Computed values

SSeSn (P63mc), +3% biaxial strain parallel to (0001), zero out-of-plane strain
functional: rev-vdW-DF2
theoretical band gap E_g: 0.5 eV
expt.: SSeSn (alloy, P-3m1): band gap 1.59 eV (nanostructure, diffuse reflectance)

Hg2MgTe6Zn3 (C2)
functional: HSE
theoretical band gap E_g: 1.5 eV

PbMgSn2Te4 (Cmmm)
functional: WC
theoretical band gap E_g: 0.0 eV

N2PbSi4Zn (P-6m2)
functional: HSE
theoretical band gap E_g: 0.0 eV

Li3AsSSe3 (Cm), Cm order with 50% unlike pairs
functional: HSE12
theoretical band gap E_g: 2.9 eV

AuS2Sb (Pnma), 3 GPa
functional: GW (G₀W₀@PBEsol)
theoretical band gap E_g: 1.2 eV

MgSiO3 post-perovskite (Cmcm), at 4.5 GPa
functional: TASK
theoretical band gap E_g: 7.9 eV
expt.: MgSiO3 (enstatite, Pbca) at ambient pressure: band gap 8.8 eV (300 K, normal-incidence specular reflectance)

HfZrSi2As2 (P4mm)
functional: HSE
theoretical band gap E_g: 0.0 eV